First-principles data

* strontium silicide (SrSi2) (No. 191), same cell size and shape as SrGa2: r²SCAN nearest-neighbor distance averaged over all atoms 2.812 Å, average distance from the Si site to its 3 nearest neighbors 2.492 Å
* Ni-Cu-Sn compound NiCuSn (No. 107), same cell size and shape as NiCuAl: revPBE electronic DOS in a window of about ±0.2 eV centered on the Fermi energy 0.323 states/eV per atom, average v_F 7.221 10⁵ m/s
* GaAl2As3 (I-4m2): GGA-PBE mean atomic volume 23.6 Å3/atom
* L12 PdCu3, +1.6% equibiaxial strain in (001): GGA-PBEsol lowest zone-centre optic mode frequency (negative when imaginary) 143.2 cm-1, ρ_ph(300 K) in the ab plane 2.742 μΩ·cm, 300 K lattice-scattering resistivity along c 2.542 μΩ·cm, electron-phonon coupling strength λ 0.111, 300 K electron mean free path 34.12 nm
* Al-Cu compound AlCu2 (No. 139): GGA-PBEsol lowest zone-centre optic mode frequency (negative when imaginary) 196.6 cm-1
* Ir-Rh compound IrRh (No. 123): PET-OMAD-S (machine-learned potential) v_t (polycrystal) 3.489 km s⁻¹, θ_D from the mean sound velocity 480.2 K
* B1 LiF, P = 4.5 GPa: r²SCAN mean atomic volume 7.5 Å3/atom [measured: LiF (Fm-3m) at ambient pressure: volume = 8.17 Å³/atom (diffraction)]
* ε-ZrH2 (I4/mmm): GGA-PBEsol (remark: without LO-TO splitting) highest optical phonon frequency at Γ 1306 cm-1
* Sc-Al-Rh compound Sc2Al5Rh (No. 139): PET-OMAD-S (machine-learned potential) mean atomic volume 16.3 Å3/atom
* NaCl-type KBr: MS2 mean atomic volume 35.9 Å3/atom [measured: volume = 35.69 Å³/atom (diffraction)]
* TiNbN2 (P-6m2): PET-OMat-S (machine-learned potential) lowest zone-centre optic mode frequency (negative when imaginary) 221.6 cm-1
* hafnium niobium nitride (HfNbN2) (No. 187): GGA-PBEsol lowest zone-centre optic mode frequency (negative when imaginary) 141.4 cm-1, ρ_ph(300 K) in the ab plane 32.92 μΩ·cm, 300 K lattice-scattering resistivity along c 15.49 μΩ·cm, electron-phonon coupling strength λ 0.442, 300 K electron mean free path 6.092 nm
* Mo2SiP (P-6m2): GGA-PBEsol bulk modulus B 225 GPa
* Ba2NH (R-3m): vdW-DF2 mean atomic volume 25.9 Å3/atom [measured: volume = 23.97 Å³/atom (293 K, diffraction)]
* Cs-Au compound CsAu (No. 221), -0.5% equibiaxial strain in (001): GGA-PBEsol polycrystalline shear modulus in the Voigt-Reuss-Hill approximation 8.36 GPa, Hill-averaged Young's modulus 21.33 GPa, strain energy 0.203 meV per atom, mean in-plane stress σ_∥ (positive = tensile) -0.109 GPa, Voigt-Reuss-Hill Poisson ratio ν_VRH 0.276
* Pt-Cu-Al compound Pt2CuAl (No. 156): r²SCAN θ_D from the mean sound velocity 314.0 K
* strontium calcium iron arsenide (SrCaFe4As4) (No. 65): revTPSS electronic DOS in a window of about ±0.4 eV centered on the Fermi energy 0.641 states/eV per atom
* potassium copper telluride (KCuTe) (No. 129): PET-OMat-S (machine-learned potential) (remark: without LO-TO splitting) highest optical phonon frequency at Γ 143 cm-1
* rocksalt SrSe (No. 225): GGA-PBEsol bulk modulus B 45 GPa [measured: bulk modulus = 45 GPa (powder, high-pressure X-ray diffraction)]
* galena (PbS) (No. 225): GGA-PBE directional harmonic mean hole mass ⟨1/m_h*⟩⁻¹ 0.114 m0 [measured: hole mass = 0.1 m_e]
* O3-NaScO2 (No. 166), +2% equibiaxial strain in (0001): PET-OMat-S (machine-learned potential) mean atomic volume 12.4 Å3/atom [measured: unstrained NaScO2 (R-3m): volume = 11.77 Å³/atom (diffraction)]
* titanium platinum silicide (TiPtSi) (No. 216): PET-OMAD-S (machine-learned potential) polycrystalline shear modulus in the Voigt-Reuss-Hill approximation 68.31 GPa, Hill-averaged Young's modulus 181.8 GPa, elastic tensor component C11 242.9 GPa, elastic tensor component C12 147.4 GPa, elastic tensor component C44 86.79 GPa, Voigt-Reuss-Hill Poisson ratio ν_VRH 0.331
* Cu3Ir (Pm-3m): PET-OMAD-S (machine-learned potential) heat of formation 0.13 eV/atom
* Ru-Rh-Pt compound Ru2RhPt (No. 139): SevenNet-l3i5 (machine-learned potential) bulk modulus B 280 GPa